Simulation summary

Within BEEF-vdW, Rb2TeI6 (space group Fm-3m) is found to have a heat of formation of -0.80 eV/atom.
Within BLYP, nickel oxide (NiO) (space group Fm-3m) is found to have a spin moment per Ni atom of 1.38 μB. In the lab, it shows an ordered moment of 1.8 μB (for Ni, antiferromagnetic).
Ga4Mn (space group Im-3m) was studied in B3LYP, where its spin moment per Mn atom equals 2.65 μB. When it is measured, the ordered moment is 0.8 μB (for Mn, at 1.5 K, by neutron powder diffraction, on a polycrystal).
Within r²SCAN with independent particles and r²SCAN's gap, at 589 nm, lithium barium fluoride (LiBaF3) (space group Pm-3m) (structure relaxed at the r²SCAN level) is found to have a refractive index of 1.61 and a birefringence Δn of 0.000. When LiBaF3 (Pm-3m) is measured, the refractive index is 1.5 (at 589 nm).
Within revPBE+D3, KAsSe2 (space group Cc) is found to have a heat of formation of -0.58 eV/atom.
Within HSE06 hybrid DFT, HoVO4 (space group I41/amd) is found to have an average volume per atom of 13.1 Å³ per atom. In experiments on HoVO4 (I41/amd), the volume is 12.98 Å³/atom (diffraction).
Within r²SCANh, PdIn (space group Pm-3m) is found to have an a-axis lattice constant of 3.260 angstrom. In the lab, it shows a = 3.249 Å (B2).
Within optB86b-vdW, pyrite cobalt disulfide is found to have an a-axis lattice constant of 5.476 angstrom. As measured, it has a = 5.535 Å (pyrite).
heazlewoodite (nickel subsulfide) was studied in DFT (PBEsol), where its heat of formation equals -0.46 eV/atom. Measurements on it find a formation enthalpy of -0.448 eV/atom (298 K).
Within vdW-DF-cx, Mo10K3O30 (space group C2/m) is found to have a longitudinal sound velocity of 4.72 km/s, a transverse speed of sound of 2.85 km/s and a ΘD of 348 K. As measured, K0.30MoO3 (alloy, C2/m) has a Debye temperature of 320 K (calorimetric, low-temperature specific heat).
Within r²SCAN+D4, alunite (KAl3S2O14H6) is found to have an orientation-averaged shear modulus G of 55.8 GPa, a polycrystalline Young's modulus E of 132 GPa, an isotropic transverse contraction ratio of 0.182, a single-crystal elastic constant C11 of 200 GPa, a single-crystal elastic constant C12 of 52.1 GPa and a single-crystal elastic constant C13 of 29.2 GPa.
Within r²SCANh, UN (space group Fm-3m) (remark: in its own antiferromagnetic order) is found to have a magnetic moment per atom of 0.00 μB/atom.
Within r2SCAN meta-GGA, SnP2S6 (space group R3) is found to have an average volume per atom of 24.0 Å³ per atom.
Within rVV10, rock-salt europium selenide is found to have an a-axis lattice constant of 6.113 angstrom. Experimentally, it has a = 6.195 Å.
Within MS2, GaTi2N (space group P63/mmc) is found to have a single-crystal elastic constant C33 of 303 GPa, a single-crystal elastic constant C44 of 132 GPa and a single-crystal elastic constant C66 of 124 GPa.
Within r²SCAN0, tetragonal BaC2 (space group I4/mmm) is found to have an a-axis lattice constant of 4.371 angstrom and a c of 7.229 angstrom. In experiments on it, a = 4.39, c = 7.05 Å.
BaB6 (space group Pm-3m) was studied in HSEsol, where its orientation-averaged shear modulus G equals 143 GPa, its polycrystalline Young's modulus E equals 328 GPa, its isotropic transverse contraction ratio equals 0.150, its single-crystal elastic constant C11 equals 416 GPa, its single-crystal elastic constant C12 equals 26.0 GPa and its single-crystal elastic constant C13 equals 26.0 GPa. Experiment gives it a Young's modulus of 385 GPa (298 K).
bismuth thiophosphate (BiPS4) (space group Ibca) was studied in DFT (PBE), where its heat of formation equals -0.30 eV/atom.
FeB-type manganese monoboride (space group Pnma) was studied in rVV10, where its a-axis lattice constant equals 5.450 angstrom, its b-axis length equals 2.984 angstrom and its c equals 4.113 angstrom. Experiment gives MnB (Pnma) a = 5.563, b = 2.977, c = 4.147 Å (300 K, diffraction, on the paper's own axes).
half-Heusler titanium nickel tin (space group F-43m) was studied in optB88-vdW, where its longitudinal sound velocity equals 5.49 km/s, its transverse speed of sound equals 3.06 km/s and its ΘD equals 392 K. When it is measured, the Debye temperature is 417 K (calorimetric, low-temperature specific heat).
Within HSEsol, InPS4 (space group I-4) is found to have a heat of formation of -0.47 eV/atom.
Within r²SCAN, at 300 K with vibrations, chalcopyrite copper gallium sulfide is found to have an average volume per atom of 18.8 Å³ per atom. As measured, it has a volume of 18.72 Å³/atom (diffraction).
In2Eu3P4 (space group Pnnm) was studied in LAK, where its average volume per atom equals 26.5 Å³ per atom. In the lab, it shows a volume of 25.59 Å³/atom (90 K, diffraction).
bcc rubidium was studied in r²SCANh, where its a-axis lattice constant equals 5.759 angstrom. As measured, Rb (Im-3m) has a = 5.62 Å (bcc, A2, 100 K).
InNaSe2 (space group R-3m) was studied in r²SCANh, where its heat of formation equals -1.04 eV/atom.
Within PBE+D3, RbY(TeO3)2 (space group Pnma) is found to have an average volume per atom of 18.0 Å³ per atom. In the lab, RbY(TeO3)2 (Pnma) shows a volume of 17.90 Å³/atom (298 K, diffraction).
spinel manganese thiochromite (space group Fd-3m) was studied in SCAN, where its heat of formation equals -1.11 eV/atom.
willemite-type zinc germanate was studied in rev-vdW-DF2, where its a-axis lattice constant equals 14.341 angstrom and its c equals 9.587 angstrom. In the lab, it shows a = 14.22, c = 9.48 Å.
MnGeP2 (space group I-42d) was studied in revPBE, where its calculated minimum direct energy gap equals 0.82 eV.
Within DFT (PBEsol), diiron arsenide (Fe2As) (space group P4/nmm) is found to have an orientation-averaged shear modulus G of 45.6 GPa, a polycrystalline Young's modulus E of 126 GPa, an isotropic transverse contraction ratio of 0.378, a single-crystal elastic constant C11 of 228 GPa, a single-crystal elastic constant C12 of 110 GPa and a single-crystal elastic constant C13 of 146 GPa.
Within RPBE, PbFeO(BO3) (space group Pnma) is found to have a heat of formation of -1.54 eV/atom.
Within r²SCAN+rVV10, MnV2O4 (space group Fd-3m) is found to have a single-crystal elastic constant C33 of 219 GPa, a single-crystal elastic constant C44 of 64.3 GPa and a single-crystal elastic constant C66 of 64.3 GPa.